Simulation summary

[r²SCAN] V3Ir7 (space group C2/m, no. 12): CIELAB lightness = 85, a* coordinate in CIELAB color space = 0.00, CIELAB b* = -2, colour coordinate C* (CIELAB) = 2
[r2SCAN+rVV10] SrCaS2 (space group P4/nmm): in-plane (ab) hole effective mass = 0.87 m0, m_h* (∥ c) = 1.1 m0
[r²SCAN] ordered TiGe0.25Si0.75 (space group P21/m, no. 11): intensity reflection coefficient at 450 nm = 44 %, intensity reflection coefficient at 550 nm = 48 %, intensity reflection coefficient at 633 nm = 52 %, intensity reflection coefficient at 650 nm = 52 %
[HSE] C8H20N2O2S (space group C2/c, no. 15): calculated min. direct gap = 6.92 eV, calculated E_g (with SOC) = 6.92 eV
[r²SCAN] Mg6Pd10Ag (space group P-31m, no. 162): unscreened Drude plasma frequency ħω_p = 5.03 eV, lowest of the three principal unscreened plasma energies = 4.62 eV, energy of the lowest plasmon mode = 6.94 eV, LSPR quality factor −ε′/ε″ (λ = 633 nm) = 0.53, solar absorptance of an opaque sample = 34 %, luminous transmittance T_lum for a 10 nm thin film = 31 %
[r²SCAN] Mg2TaN3 (space group Cmc21, no. 36): effective mass of electrons = 0.98 m0
[r²SCAN] Ni5Cu2Al (space group I4/mmm, no. 139) (remark: metallic, and in good metals electrons carry most of the heat): B/G = 2.37, v_l = 6.00 km s⁻¹, v_t = 3.12 km s⁻¹, Debye velocity = 3.49 km s⁻¹, Θ_D = 468 K, κ_min = 1.4 W/(m K)
[r2SCAN+rVV10 shifted to the HSE06 gap] CdI2-type SiS2: static refractive index n(0) = 2.57, electronic contribution to the dielectric constant = 6.61, real part of the complex refractive index at 589 nm = 2.69, static electronic birefringence = 0.259, optical anisotropy Δn (589 nm) = 0.296, direct absorption onset at α = 1 μm⁻¹ = 3.12 eV
[r²SCAN] B20 CoSi (space group P213): second-order elastic constant C11 = 418 GPa, second-order elastic constant C12 = 161 GPa, second-order elastic constant C44 = 135 GPa [expt.: C11 = 354.3 GPa (single crystal, 6.5 K, sound velocities), C12 = 131.3 GPa (single crystal, 300 K), C44 = 115.9 GPa (single crystal, 300 K)]
[r²SCAN] SrPtSi2 (space group Cmcm, no. 63): principal component of the electric field gradient at the strontium site = 2.68 ×10²¹ V/m², electric field gradient asymmetry η at the strontium nucleus = 0.18, absolute value of the nuclear quadrupole coupling constant of strontium = 19.8 MHz, maximum strontium nuclear quadrupole resonance (NQR) frequency = 3.29 MHz
[r²SCAN] Lu3Ge4 (space group Cmcm): V/N = 20.6 A^3/atom
[r²SCAN] Ra3Sc4O9 (space group R-3m): mean Bader basin volume V_Bader of Ra = 25.6 Å^3, mean Bader basin volume V_Bader of Sc = 8.7 Å^3, mean Bader basin volume V_Bader of O = 14.0 Å^3
[r²SCAN] SrYPt2As2 (space group P63/mmc): unscreened Drude plasma frequency ħω_p = 3.89 eV, lowest of the three principal unscreened plasma energies = 1.41 eV, energy of the lowest plasmon mode = 14.18 eV, LSPR quality factor −ε′/ε″ (λ = 633 nm) = 0.12, solar absorptance of an opaque sample = 52 %, luminous transmittance T_lum for a 10 nm thin film = 47 %
[r²SCAN] CaCoGa4 (space group Pmma, no. 51): intensity reflection coefficient at 450 nm = 57 %, intensity reflection coefficient at 550 nm = 60 %, intensity reflection coefficient at 633 nm = 61 %, intensity reflection coefficient at 650 nm = 60 %
[r²SCAN] ZrTaRu2 (space group Fm-3m, no. 225): magnetic moment at the Ru site = 0.22 μ_B
[r²SCAN] CsHSi2O5 (space group Pnma): effective mass of electrons = 0.50 m0
[r2SCAN shifted to the HSE06 gap] RbOsF8 (space group P4/nmm, no. 129): n_o(589 nm) = 1.75, refractive index along the c axis at 589 nm = 1.72
[r²SCAN] BaZn2SnSi (space group I4mm, no. 107): V/N = 23.1 A^3/atom
[r2SCAN+rVV10] La8AsSe3S4 (space group R-3m, no. 166): luminous transmittance T_lum for a 10 nm thin film = 78 %, width of the hyperbolic frequency range = 0.00 eV, average interband ε₂ between 800 and 2500 nm = 17
[r²SCAN] Y4Pt2Ag (space group R-3m, no. 166): average interband ε₂ between 800 and 2500 nm = 34
[r²SCAN] BaAuZn2 (space group Cmcm, no. 63): mean Bader basin volume V_Bader of Ba = 29.2 Å^3, mean Bader basin volume V_Bader of Au = 26.9 Å^3, mean Bader basin volume V_Bader of Zn = 21.3 Å^3
[r2SCAN+rVV10] Cs2YUSe4 (space group P2/m, no. 10): U spin moment magnitude (with SOC) = 2.49 μ_B, net spin moment with SOC = 2.89 μB per formula unit
[r²SCAN] Sc2ZrIn3 (space group P4/mmm, no. 123): principal component of the electric field gradient at the scandium site = 1.11 ×10²¹ V/m², electric field gradient asymmetry η at the scandium nucleus = 0.00, absolute value of the nuclear quadrupole coupling constant of scandium = 5.90 MHz, maximum scandium nuclear quadrupole resonance (NQR) frequency = 1.26 MHz, principal component of the electric field gradient at the zirconium site = 5.06 ×10²¹ V/m², electric field gradient asymmetry η at the zirconium nucleus = 0.00
[r2SCAN+U shifted to the HSE06 gap] CaFe2NpO6 (space group P1, no. 1): calculated onset–gap separation (E_onset − E_gap) = 0.43 eV, direct absorption onset at α = 10 μm⁻¹ = 1.93 eV, 589 nm absorption coefficient due to k-conserving transitions = 11 per μm, photovoltaic efficiency limit of a 0.5 μm film from direct optical transitions = 19.5 %
[r²SCAN] TiW (space group P21/m): Im ε_inter at ħω = 0.5 eV = 96, Im ε_inter at ħω = 0.75 eV = 63, Im ε_inter at ħω = 1 eV = 36, Im ε_inter at ħω = 1.25 eV = 27, Im ε_inter at ħω = 1.5 eV = 22, Im ε_inter at ħω = 2 eV = 19
[r2SCAN+rVV10] C15H22N2 (space group P21, no. 4): minimum C–H interatomic distance = 1.08 angstrom, minimum C–N interatomic distance = 1.16 angstrom, smallest carbon–carbon separation d_min = 1.38 angstrom
[r²SCAN] rhombohedral DyOF (remark: 4f levels left out): calculated E_gap = 5.54 eV
[r2SCAN+rVV10] C11H8Cl3HgN3O (space group P-1, no. 2): minimum Hg–Cl interatomic distance = 2.42 angstrom
[r²SCAN] Sc4Ru5Al (space group P4/mmm): hydrostatic bulk modulus = 158 GPa
[r²SCAN] BaMgAg3 (space group P63/mmc, no. 194): position of the reflectivity dip = 740 nm, reflectance R(λ_dip) = 64 %
[r²SCAN] CeO(SeO4) (space group C2/c, no. 15): K_0 = 29 GPa
[r²SCAN] anti-K2NiF4-type Ca4As2O: electron DOS effective mass = 0.38 m0, N_c at 300 K = 5.9e+18 cm^-3, CB1–CB2 separation = 0.60 eV, hole effective mass m_h* = 0.76 m0, hole DOS effective mass = 1.1 m0, effective density of states in the valence band at 300 K = 3e+19 cm^-3